Computed values

MnV2S4 (P-1), on the lattice of MnCr2S4 by DFT-HSE06 => largest local spin magnetic moment μ_spin 4.219 Bohr magnetons
LiOsCl6 (P-1, No. 2) by optPBE-vdW => largest local spin magnetic moment μ_spin 1.745 Bohr magnetons
RbMoSO6 (P312) by DFT-HSE06 (remark: doubtful: differences from other cells or methods may come from unequal k-meshes, smearings or other settings) => largest local spin magnetic moment μ_spin 0.602 Bohr magnetons
Ba2LaRuO6 (P-1, No. 2), under an applied pressure of 16 GPa by B3PW91 (remark: not the ground state) => largest local spin magnetic moment μ_spin 2.105 Bohr magnetons [experiment: Ba2LaRuO6 (P-1) at ambient pressure: ordered moment 1.96 μB (powder, for Ru, neutron diffraction)]
nickel(II) perrhenate (P-3m1, No. 164) by mBJ => largest local spin magnetic moment μ_spin 1.813 Bohr magnetons
sodium nickel dioxide (P2_1/c, No. 14), strained +4.5% in shear between [100] and [010] by r2SCAN+rVV10 => largest local spin magnetic moment μ_spin 0.863 Bohr magnetons, strain-induced change in total energy 4.017 meV atom⁻¹, shear stress 2.950 GPa [experiment: unstrained NaNiO2 (monoclinic Jahn-Teller distorted layered structure, C2/m): ordered moment 1 μB (powder, for Ni, neutron diffraction)]
NiRhF6 (R-3), -1.2% biaxial strain in the (0001) plane by DFT-r2SCAN => largest local spin magnetic moment μ_spin 1.807 Bohr magnetons, strain-induced change in total energy 0.642 meV atom⁻¹, mean biaxial stress (tension positive) -0.736 GPa
Cs2RuBr6 (Fm-3m) by OFR2 => largest local spin magnetic moment μ_spin 1.398 Bohr magnetons